DFT results

| Compound | Symmetry | System | lab value | Functional | Result |
|---|---|---|---|---|---|
| ordered Na₃.₅Li₀.₅B₂O₅ | P1, no. 1 | under biaxial strain of -1% in the (001) plane | - | DFT (PBE) | mean electron mass 0.54 m_e |
| TiCu | Amm2, no. 38 | uniaxial [100] strain of -1% | unstrained TiCu (P4/mmm): volume 14.08 Å³/atom (diffraction) | PET-OMAD-S (machine-learned potential) | volume 13.8 Å³/atom |